{"formula": "ordered Hf0.25Zr0.75O2", "sg": "Pmm2, No. 25", "case": "F_O defect (site 6 of 6), 1-in-16 replacement", "xc": "DFT-PBEsol", "remark": "doubtful: it includes the strain energy of another functional's geometry", "ΔE_sub [eV]": 1.4}
{"formula": "SnS", "sg": "Pnma", "xc": "WC", "mean atomic volume [A^3/atom]": 24, "experiment": "volume 24.54 Å³/atom (diffraction)"}
{"formula": "C15 Laves phase TaV2", "case": "v_Ta^{×} defect, cell size N_atoms = 24", "xc": "DFT-r2SCAN", "mean outward relaxation of the nearest neighbours around the defect [Å]": 0.052, "maximum host-atom displacement Δr_max [Å]": 0.081}
{"formula": "rutile germanium dioxide", "case": "F_O defect, 1-in-16 replacement", "xc": "DFT-PBE", "a-axis lattice constant [Å]": 4.535, "c-axis length [Å]": 2.955, "average bond length at the dopant site (3 nearest neighbors) [Å]": 2.104, "relative change in volume per atom [%]": 3.628}